Computed values

Experimentally, GeO2 (P42/mnm) has a volume of 9.22 Å³/atom (diffraction). ideal beta-cristobalite GeO2 was studied in PET-OMat-S (machine-learned potential), where its volume per atom equals 21.2 Å³ per atom.
Experiment gives NTi2 (P42/mnm) a volume of 12.37 Å³/atom (diffraction). epsilon-NTi2 (P42/mnm) was studied in GGA-PBE, where its volume per atom equals 12.4 Å³ per atom.
Experiment gives Ni3Se2 (R32) a volume of 15.22 Å³/atom (diffraction). Within GGA-PBEsol, rhombohedral Ni3Se2 is found to have a volume per atom of 14.5 Å³ per atom.
monoclinic GePdPtSi (Pm) (superlattice with 1/1 periodicity) was studied in PET-OMAD-S (machine-learned potential), where its volume per atom equals 15.4 Å³ per atom.
Within GGA-PBEsol, orthorhombic ordered Ga0.5Al0.5As0.5P0.5 (Pmm2) (superlattice with 3/3 periodicity) is found to have a volume per atom of 21.5 Å³ per atom.
Within PBE+D3(BJ), SnPtSSeTe2 (P3m1) (2 + 2 superlattice) is found to have a volume per atom of 23.8 Å³ per atom.
Within GGA-PBE, MnCoRu2O6 (R3) (1 + 1 superlattice) (remark: not the ground state; doubtful) is found to have a volume per atom of 10.2 Å³ per atom.
Within GGA-PBEsol, trigonal B2CdLi (P-3m1) (superlattice with 4/4 periodicity) is found to have a volume per atom of 12.2 Å³ per atom.
tetragonal ordered Sr0.5Ba0.5Hf0.5Zr0.5O3 (P4/mmm) (superlattice with 2/2 periodicity) was studied in r²SCAN, where its volume per atom equals 14.4 Å³ per atom.
InAlPSb (Pmm2) was studied in GGA-PBE, where its volume per atom equals 28.0 Å³ per atom.
tetragonal AgLiTi2 (P4mm) was studied in GGA-PBE, where its volume per atom equals 17.4 Å³ per atom.
Within r²SCAN, monoclinic HfO4Sn (P21/c) is found to have a volume per atom of 12.3 Å³ per atom.
Within PBE+D3(BJ), MoWSSe3 (P3m1) (2 + 2 superlattice) is found to have a volume per atom of 19.1 Å³ per atom.
trigonal ordered Zr0.5Ti0.5N (P-3m1) (superlattice with 4/4 periodicity) was studied in PET-OMat-S (machine-learned potential), where its volume per atom equals 10.9 Å³ per atom.
tetragonal In2NSb (P-4m2) was studied in optB88-vdW, where its volume per atom equals 25.3 Å³ per atom.
tetragonal ordered Cd0.25Mg0.25Zn0.5Se0.5S0.5 (P-42m) (superlattice with 2/2 periodicity) was studied in PET-MAD-S 1.6 (machine-learned potential), where its volume per atom equals 23.3 Å³ per atom.
tetragonal ordered AlAs0.5P0.5 (P-4m2) (superlattice with 2/2 periodicity) was studied in MACE-MPA-0 (machine-learned potential), where its volume per atom equals 22.0 Å³ per atom.
orthorhombic CoCu2Ni2Rh (Pmm2) (superlattice with 1/1 periodicity) was studied in PET-OMat-S (machine-learned potential), where its volume per atom equals 11.8 Å³ per atom.
Sn2Pb2Se2TeS (P4/mmm) (1 + 1 superlattice) was studied in GGA-PBE, where its volume per atom equals 29.5 Å³ per atom.
orthorhombic ordered Si0.5Ge0.5S2 (Pbcm) (superlattice with 2/2 periodicity) was studied in MACE-MPA-0+D3(BJ) (machine-learned potential), where its volume per atom equals 24.6 Å³ per atom.
Within PET-MAD-S 1.6 (machine-learned potential), trigonal BiGa2In2P2Sb (P3m1) (superlattice with 2/2 periodicity) is found to have a volume per atom of 28.0 Å³ per atom.
trigonal Br6MgSn2 (P-31m) was studied in PET-OMat-S+D3(BJ) (machine-learned potential), where its volume per atom equals 31.1 Å³ per atom.
orthorhombic Ag5CuIn2 (Pmm2) was studied in PET-MAD-S 1.6 (machine-learned potential), where its volume per atom equals 17.6 Å³ per atom.
rhombohedral ordered K0.25Na0.25Li0.5Cl0.5I0.5 (R3m) (superlattice with 1/1 periodicity) was studied in PET-MAD-S 1.6+D3(BJ) (machine-learned potential), where its volume per atom equals 25.7 Å³ per atom.
tetragonal BrClPb (P-421m) (superlattice with 2/2 periodicity) was studied in PET-OMAD-S (machine-learned potential), where its volume per atom equals 35.1 Å³ per atom.
CuAu-ordered GaAs0.5P0.5 (superlattice with 1/1 periodicity) was studied in GFN1-xTB (tight binding), where its volume per atom equals 23.2 Å³ per atom.
orthorhombic AlAs2P2Sb3 (Pmm2) (superlattice with 1/1 periodicity) was studied in GGA-PBE, where its volume per atom equals 24.3 Å³ per atom.
orthorhombic ordered In0.5Ga0.5As0.5P0.5 (Pmm2) (superlattice with 1/1 periodicity) was studied in GFN1-xTB (tight binding), where its volume per atom equals 24.6 Å³ per atom.
tetragonal As2Ga3P (I-4m2) was studied in GFN1-xTB (tight binding), where its volume per atom equals 23.5 Å³ per atom.
orthorhombic ReW2 (Fmmm) was studied in MACE-MPA-0 (machine-learned potential), where its volume per atom equals 15.7 Å³ per atom.
Within MACE-MPA-0 (machine-learned potential), W3Mo (P42/mmc) is found to have a volume per atom of 16.2 Å³ per atom.
Within GGA-PBEsol, orthorhombic Al2BInP2Sb2 (Pmm2) is found to have a volume per atom of 22.8 Å³ per atom.